Simulation summary

With DFT (r2SCAN), we obtain for BaNbO$_3$ (barium niobium oxide) (Cmmm) (in the SrNbO$_3$ lattice) an electron-phonon coupling strength λ of 0.195 and a 300 K electron mean free path of 19.84 nm.
With DFT (r2SCAN), we obtain for Ta$_2$Fe$_2$Te$_5$Se (Pm) a net spin moment of 0.47 μB/atom.
Calculations on Zn$_3$Cd$_3$Se$_2$Te$_4$ (Cm) with hybrid DFT (HSE06) yield a computed minimum vertical band gap of 1.208 eV.
With DFT (PBEsol), we obtain for RuNi$_3$Si$_2$ (ruthenium nickel silicide) (P4mm) a B$_0$ of 231 GPa.
With BEEF-vdW, we obtain for CoNiB$_2$ (cobalt nickel boride) (Amm2) a computed bandgap of 0.00 eV.
With MACE-MPA-0 (machine-learned potential), we obtain for Y4AgCd (P4/mmm) (remark: without LO-TO splitting) a highest optical phonon frequency at Γ of 118 1/cm.
Calculations on infinite-layer CuCaO$_2$ (+1.6% equibiaxial strain in (110)) with WC yield a mean density of states in a window of roughly ±0.2 eV centred on E$_F$ of 0.178 states/eV per atom, an average band velocity magnitude at E$_F$ of 6.656 10⁵ m/s, a total energy per atom referenced to zero strain of 4.779 meV/atom and an average in-plane normal stress (+ tensile, − compressive) of 4.071 GPa.
With DFT (PBEsol), we obtain for NiAs-type magnesium telluride (P6$_3$/mmc) (-1.5% equibiaxial strain in (11$\bar{2}$0)) an ε$_s$ of 18.2. In experiments on unstrained MgTe (β, wurtzite, P63mc), the static permittivity is 6.1.
Calculations on MgHgBeS$_3$ (magnesium mercury beryllium sulfide) (Imm2) with HSEsol+SOC yield a V/N of 20.0 Å³ per atom.
With DFT (PBEsol), we obtain for Ba2In2O5 (Ima2) (-1% biaxial strain in the (001) plane) a V/N of 16.6 Å³ per atom. Experimentally, unstrained Ba2In2O5 (Ima2) has a volume of 16.97 Å³/atom (diffraction).
Calculations on SnHfS$_2$Se$_2$ (Cm) with r²SCAN+D3(BJ) yield a formation enthalpy of -1.06 eV/atom.
Calculations on PtSSe (P3m1) with DFT (LDA) (remark: doubtful: it relaxed to a cell whose proportions differ from the given one's by over 8%) yield a computed bandgap of 0.00 eV.
Calculations on ScBiS$_3$ (scandium bismuth sulfide) (R3c) (uniaxial [1$\bar{1}$00] strain of +0.8%) with DFT (r2SCAN) yield a total energy per atom referenced to zero strain of 0.303 meV/atom and a longitudinal stress in uniaxial tension (+) or compression (−) of 0.503 GPa.
With hybrid DFT (HSE06), we obtain for Ba$_2$LaNbO$_6$ (barium lanthanum niobium oxide) (R$\bar{3}$) a computed bandgap of 4.72 eV.
Calculations on KSe$_8$ (potassium selenide) (I4/mmm) with DFT (r2SCAN) yield a V/N of 35.4 Å³ per atom.
Calculations on intermetallic BaCa$_2$Mg (P4/mmm) with vdW-DF-cx yield a formation enthalpy of -0.01 eV/atom.
With r²SCAN+D3(BJ), we obtain for OsHCl$_6$ (C2/m) (at 2 GPa) (remark: doubtful: differences from other cells or methods may come from unequal k-meshes, smearings or other settings) a largest atomic spin magnetic moment of 1.605 μ_B.
With vdW-DF3-opt1, we obtain for Sr$_2$O$_5$I (C2) a V/N of 18.0 Å³ per atom.
With DSH, we obtain for LiKAl$_2$S$_4$ (lithium potassium aluminum sulfide) (I$\bar{4}$) a computed bandgap of 5.56 eV.
Calculations on monoclinic Zn2BeSeTeS (Cm, #8) with hybrid DFT (HSE06) yield a formation enthalpy of -0.76 eV/atom.
Calculations on TiTaP (titanium tantalum phosphide) (Pmmn) with vdW-DF-cx (remark: doubtful: it includes the strain energy of another functional's geometry) yield a formation enthalpy of -0.83 eV/atom.
Calculations on Y$_2$ZrP$_3$ (yttrium zirconium phosphide) (I4/mmm) (+0.5% equibiaxial strain in (001)) with hybrid DFT (HSE06) yield a mean density of states in a window of roughly ±0.2 eV centred on E$_F$ of 0.230 states/eV per atom, a total energy per atom referenced to zero strain of 0.870 meV/atom and an average in-plane normal stress (+ tensile, − compressive) of 1.354 GPa.
Calculations on Ca$_2$Rb$_2$AsSb (P4mm) with PET-MAD-S 1.6 (machine-learned potential) yield a lowest optical phonon frequency at Γ (imaginary shown as negative) of 45.14 1/cm.
With DFT (PBEsol), we obtain for MgZn$_4$Se$_5$ (magnesium zinc selenide) (I$\bar{4}$) a mean high-frequency relative permittivity of 6.763, a n$_∞$ (orientational average) of 2.600 and an extraordinary minus ordinary refractive index of -0.002.